Computed values

Crystal; Symmetry; Case; Functional; Remark; Result; measured
tetragonal BiCuOSe (bismuth copper selenium oxide); P4/nmm; -; optB86b-vdW; -; bulk modulus 83 GPa; bulk modulus = 83 GPa (powder, synchrotron XRD in diamond anvil cell)
rhombohedral samarium metal; -; -; BLYP; -; "longitudinal sound speed 2.98 km/s; shear sound velocity 1.70 km/s; Debye temperature 171 K"; longitudinal speed of sound = 2.89 km/s, transverse speed of sound = 1.618 km/s (293 K), Debye temperature = 169 K (low-temperature limit)
sigma-Ta2Al; -; -; PET-OMATPES (a learned potential that was trained on r²SCAN), at its own relaxed structure and not DFT's; -; formation energy -0.29 eV per atom; formation enthalpy = -34.2 kJ/mol (298 K, Knudsen effusion mass spectrometry)
uvarovite (Ca3Cr2Si3O12); -; -; r²SCAN; -; "G (polycrystalline average) 95.6 GPa; Young's modulus (isotropic average) 240 GPa; orientation-averaged Poisson's ratio 0.253; elastic stiffness coefficient c11 311 GPa; elastic stiffness coefficient c12 87.0 GPa; elastic stiffness coefficient c13 87.0 GPa"; shear modulus = 92 GPa (uvarovite, garnet, single crystal, 298 K), C11 = 304 GPa (uvarovite, garnet, single crystal, 298 K), C12 = 91 GPa (uvarovite, garnet, single crystal, 298 K)
cubic cobaltosic oxide; -; -; HSE; the highest polar mode's; frequency of the q = 0 transverse optical mode 684 1/cm; -
dreyerite (bismuth vanadium tetraoxide); -; -; GGA-PBEsol; -; bulk modulus 121 GPa; BiVO4 (C2/c): bulk modulus = 150 GPa
rhombohedral CuSiO3·H2O; R-3; -; AM05; -; "unit-cell edge length a 14.628 Å; c-axis lattice parameter 7.759 Å"; a = 14.61, c = 7.8 Å (dioptase (phenacite type), 298 K, X-ray diffraction)
monoclinic SrMgF4 (strontium magnesium tetrafluoride); P2_1; structure from r2SCAN relaxation; LC-ωPBE; -; calculated band gap Eg 14.80 eV; -
ferberite (FeWO4); P2/c; -; optB88-vdW; -; volume 11.1 Å³ per atom; volume = 11.26 Å³/atom (diffraction)
Nb2CAs MAX phase; -; -; rVV10; -; formation energy -0.57 eV per atom; -
tetragonal FeSb2O4; P4_2/mbc; -; r²SCAN+U; without LO-TO splitting; highest optical phonon frequency at Γ 731 1/cm; highest zone-centre phonon = 709 cm⁻¹ (polarised Raman)
orthorhombic CaZrO3; Pnma; -; revPBE+D3; -; volume 12.9 Å³ per atom; volume = 12.87 Å³/atom (diffraction)
orthorhombic Ba2InSbSe5; Cmc2_1; -; AM05; -; "unit-cell edge length a 4.287 Å; unit cell dimension b 19.031 Å; c-axis lattice parameter 13.099 Å"; a = 4.305, b = 18.968, c = 13.034 Å (153 K, X-ray diffraction, on the paper's own axes)
brucite MDH; P-3m1; -; rVV10; -; bulk modulus 55 GPa; bulk modulus = 46 GPa (Brillouin scattering)
sylvanite AgAuTe4; -; -; PBE0; -; formation energy -0.11 eV per atom; -
monoclinic Hg3Se2Br2; C2/m; -; optB88-vdW; -; volume 29.9 Å³ per atom; volume = 28.79 Å³/atom (diffraction)
rhombohedral Ni3TeO6 (trinickel tellurate); R3; -; r²SCAN+D3; in its own antiferromagnetic order; magnetic moment 0.00 μ_B/atom; -
C16 Zr2Ni; I4/mcm; -; optB88-vdW; -; volume 18.3 Å³ per atom; volume = 18.32 Å³/atom (diffraction)
cubic perovskite barium zirconium oxide; -; -; PET-OMAD, harmonic, on a structure that the potential relaxed and DFT didn't; without LO-TO splitting; highest optical phonon frequency at Γ 485 1/cm; highest zone-centre phonon = 520 cm⁻¹ (cubic perovskite, ceramic, IR spectroscopy)
Bi2ZnB2O7; Pba2; -; GGA-PBE; -; "G (polycrystalline average) 44.4 GPa; Young's modulus (isotropic average) 114 GPa; orientation-averaged Poisson's ratio 0.284; elastic stiffness coefficient c11 153 GPa; elastic stiffness coefficient c12 53.0 GPa; elastic stiffness coefficient c13 58.2 GPa"; -
pyrope (Mg3Al2Si3O12); -; -; revPBE+D3; -; volume 9.4 Å³ per atom; volume = 9.39 Å³/atom (293 K, diffraction)
EuO; Fm-3m; -; BEEF-vdW; -; formation energy -2.81 eV per atom; formation enthalpy = -607.1 kJ/mol (powder, 298 K, solution microcalorimetry in HCl)
hexagonal CeCo3B2; P6/mmm; -; HSEsol; -; volume 10.9 Å³ per atom; volume = 11.23 Å³/atom (diffraction)
monoclinic AsSeI; P2_1/c; lattice parameters and atomic positions from r2SCAN+rVV10; HSE06 with spin-orbit coupling; -; calculated minimum direct energy gap 2.05 eV; -
monoclinic BaTi5O11 (barium pentatitanate); P2_1/c; -; r²SCAN0; -; static εr 41.1; static permittivity = 41 (ceramic, at 10 GHz, hot pressed)
orthorhombic neodymium gallium oxide; -; -; rVV10; without LO-TO splitting; highest optical phonon frequency at Γ 624 1/cm; -
GdN; Fm-3m; -; BEEF-vdW; -; unit-cell edge length a 5.013 Å; a = 4.98 Å (rocksalt)
YbB6; Pm-3m; -; r²SCAN+D4; -; calculated band gap Eg 0.00 eV; band gap = 0.32 eV (cubic hexaboride (CsCl-type arrangement), single crystal, 30 K, ARPES with K-dosing and non-parabolic dispersion fits)
spinel CuRh2S4; Fd-3m; -; LAK; -; formation energy -0.61 eV per atom; -
hP12-tungsten diboride; P6_3/mmc; -; r²SCANh; -; formation energy -0.33 eV per atom; -
tetragonal silver gallium disulfide; -; lattice parameters and atomic positions from r2SCAN+rVV10; r²SCAN; of the electrons alone, at long wavelengths; "n 2.50; birefringence δ 0.0672"; refractive index = 2.4 (chalcopyrite, mid-infrared), size of the birefringence = 0.054 (ne < no)
monoclinic ZnWO4 (zinc tungsten oxide); P2/c; -; revTPSS; without LO-TO splitting; highest optical phonon frequency at Γ 880 1/cm; highest zone-centre phonon = 908 cm⁻¹ (wolframite, monoclinic, powder, 300 K, Raman scattering)